Calculated properties

FeYF$_6$ (space group Fm$\bar{3}$m, cubic) by r2SCAN -> unit-cell parameter a 8.209 Å, theoretical density 3.106 g/cm³, mean NN distance 1.962 Å, smallest interatomic separation 1.932 Å
Al$_2$NbTa (space group P4/mmm, tetragonal), Mo$_\text{Ta}$, 1/8 substitution by r2SCAN -> unit-cell parameter a 3.979 Å, unit-cell edge length c 4.174 Å, average of the 12 shortest interatomic distances from the doping site 2.841 Å, relative change in mean atomic volume -0.539 %
HfNi2Si2 (space group I4/mmm), Ca substituting for Hf, 1 in 5 by r2SCAN -> unit-cell parameter a 3.777 Å, unit-cell edge length c 9.556 Å, average of the 16 shortest interatomic distances from the doping site 2.996 Å, relative change in mean atomic volume 2.168 %
PtCaGe (space group P2$_1$/c, monoclinic) by r2SCAN -> unit-cell parameter a 6.051 Å, b 5.926 Å, unit-cell edge length c 7.861 Å, theoretical density 8.211 g/cm³, mean NN distance 2.604 Å, β (conventional cell) 118.0 degrees
Pt$_5$Co (space group Amm2, orthorhombic) by PBEsol -> unit-cell parameter a 4.545 Å, b 2.718 Å, unit-cell edge length c 14.12 Å
Al$_3$NiRh$_2$ (space group P4/mmm, tetragonal) by r2SCAN -> unit-cell parameter a 2.961 Å, unit-cell edge length c 8.728 Å, theoretical density 7.499 g/cm³, mean NN distance 2.537 Å, mean nearest-neighbour (NN) distance of rhodium for a coordination number of 14 2.736 Å
AuTlSe (space group C2/m, monoclinic), P$_\text{Se}$, 1/12 substitution by r2SCAN -> unit-cell parameter a 10.67 Å, b 6.804 Å, unit-cell edge length c 5.486 Å, average of the 2 shortest interatomic distances from the doping site 2.308 Å, relative change in mean atomic volume -0.621 %
Pb$_3$Zr$_5$P (space group P6$_3$/mcm, hexagonal), O$_\text{P}$, 1/4 substitution by r2SCAN -> unit-cell parameter a 8.636 Å, unit-cell edge length c 6.037 Å, average of the 6 shortest interatomic distances from the doping site 2.442 Å, relative change in mean atomic volume -1.307 %
In4P3Sb (space group Amm2), As substituting for Sb, 1 in 4 by r2SCAN -> unit-cell parameter a 4.271 Å, b 17.07 Å, unit-cell edge length c 12.07 Å, average of the 4 shortest interatomic distances from the doping site 2.633 Å, relative change in mean atomic volume -1.338 %
Ga$_4$P$_3$Sb (space group Amm2, orthorhombic), Ge$_\text{P}$ (site 1 of 2), x_Ge = 16.7% by r2SCAN -> unit-cell parameter a 3.968 Å, b 8.050 Å, unit-cell edge length c 11.29 Å, average of the 4 shortest interatomic distances from the doping site 2.424 Å, relative change in mean atomic volume 1.243 %
Ag4Hg2Sn2S5ClSe2 (space group Cm), far pair by r2SCAN -> unit-cell parameter a 15.02 Å, b 16.07 Å, unit-cell edge length c 8.395 Å, shortest Cl···Cl pair distance d$_{min}$ 6.351 Å
Mo$_2$W$_2$S$_7$Te (space group Pm, monoclinic) by r²SCAN+D3(BJ) -> unit-cell parameter a 5.544 Å, b 3.214 Å, unit-cell edge length c 12.75 Å
Pt5InBi (space group P4/mmm), Sn substituting for Bi, 1 in 4 by r2SCAN -> unit-cell parameter a 4.014 Å, unit-cell edge length c 7.822 Å, average of the 8 shortest interatomic distances from the doping site 2.742 Å, relative change in mean atomic volume -0.955 %
Bi2O2Te (space group I4/mmm) by PBEsol -> unit-cell parameter a 3.968 Å, unit-cell edge length c 12.62 Å [measured: a = 3.98, c = 12.7 Å (tetragonal layered)]
AlWTaTi (space group F$\bar{4}$3m, cubic) by r2SCAN -> unit-cell parameter a 6.396 Å, theoretical density 11.16 g/cm³, mean NN distance 2.769 Å, smallest interatomic separation 2.769 Å
Zr$_5$C$_4$N (space group C2/m, monoclinic), Ge$_\text{C}$ (site 2 of 2), 1/12 substitution by r2SCAN -> unit-cell parameter a 5.812 Å, b 3.355 Å, unit-cell edge length c 13.80 Å, average of the 6 shortest interatomic distances from the doping site 2.536 Å, relative change in mean atomic volume 3.335 %
Nb2Se (space group C2/m) by r2SCAN -> unit-cell parameter a 14.05 Å, b 3.437 Å, unit-cell edge length c 9.338 Å, theoretical density 7.806 g/cm³, mean NN distance 2.675 Å, β (conventional cell) 92.43 degrees [measured: a = 13.992, b = 3.422, c = 9.283 Å (crystal structure determination, on the paper's own axes)]
W$_4$Nb$_5$ (space group I4/mmm, tetragonal), Hf$_\text{Nb}$ (8-fold site), 1/15 substitution by r2SCAN -> unit-cell parameter a 9.758 Å, unit-cell edge length c 3.226 Å, average of the 8 shortest interatomic distances from the doping site 2.870 Å, relative change in mean atomic volume 0.781 %
TaLaCa$_2$N$_4$ (space group Pmn2$_1$, orthorhombic) by HSE06 -> unit-cell parameter a 7.672 Å, b 6.740 Å, unit-cell edge length c 5.438 Å
MoTaSe$_4$, Cl$_\text{Se}$ (next to 3 Ta) in a sheet, 1/24 substitution by r2SCAN -> unit-cell parameter a 3.383 Å, b 11.71 Å, distance between the outermost atomic planes 3.418 Å, average of the 3 shortest interatomic distances from the doping site 2.596 Å, ΔA$_{atom}$/A$_{atom}$ -0.724 %
In$_4$Se$_3$S, nanosheet by r2SCAN -> unit-cell parameter a 3.999 Å, b 13.84 Å, distance between the outermost atomic planes 5.417 Å
Pd3S (space group Cmcm), Sb substituting for Pd (10-fold site), 2.08% Sb by r2SCAN -> unit-cell parameter a 7.359 Å, b 5.371 Å, unit-cell edge length c 6.452 Å, average of the 2 shortest interatomic distances from the doping site 2.729 Å, relative change in mean atomic volume 0.992 %
Hf5TaRu6 (space group Immm) by r2SCAN -> unit-cell parameter a 4.550 Å, b 6.429 Å, unit-cell edge length c 13.64 Å
Pt$_{10}$Na$_3$Si$_5$ (space group R32, rhombohedral), Ag$_\text{Pt}$ (site 1 of 3), 1/20 substitution by r2SCAN -> unit-cell parameter a 10.26 Å, unit-cell edge length c 10.15 Å, average of the 3 shortest interatomic distances from the doping site 2.693 Å, relative change in mean atomic volume 1.146 %
alpha-Nb$_2$C (space group Pnma, orthorhombic), Si$_\text{C}$, 1/8 substitution by r2SCAN -> unit-cell parameter a 11.12 Å, b 3.143 Å, unit-cell edge length c 5.009 Å, average of the 6 shortest interatomic distances from the doping site 2.388 Å, relative change in mean atomic volume 3.641 %
Ir$_6$Zr$_2$B (space group P4/mmm, tetragonal) by r2SCAN -> unit-cell parameter a 4.081 Å, unit-cell edge length c 7.967 Å
In5Al (space group Fmmm), Ge substituting for Al, 1 in 4 by r2SCAN -> unit-cell parameter a 10.06 Å, b 10.07 Å, unit-cell edge length c 12.15 Å
anatase (TiO$_2$), Pt$_\text{Ti}$, 1/10 substitution by r2SCAN -> unit-cell parameter a 3.805 Å, unit-cell edge length c 9.527 Å, average of the 6 shortest interatomic distances from the doping site 1.990 Å, relative change in mean atomic volume 0.846 %
Nb$_2$TiZnO$_8$ (space group P2, monoclinic) by r2SCAN -> unit-cell parameter a 4.699 Å, b 5.687 Å, unit-cell edge length c 4.958 Å
Bi$_3$Mg$_4$Cs (space group P4/mmm, tetragonal), Zn$_\text{Mg}$, 1/16 substitution by r2SCAN -> unit-cell parameter a 4.817 Å, unit-cell edge length c 11.61 Å, average of the 9 shortest interatomic distances from the doping site 3.237 Å, relative change in mean atomic volume -0.801 %
Ni$_3$PdCa$_2$As$_4$ (space group P$\bar{4}$m2, tetragonal) by r2SCAN -> unit-cell parameter a 4.176 Å, unit-cell edge length c 9.652 Å
TiLi$_2$F$_6$ (space group P4$_2$/mnm, tetragonal) by HSE06 -> unit-cell parameter a 4.652 Å, unit-cell edge length c 8.946 Å [measured: a = 4.63, c = 8.935 Å (diffraction)]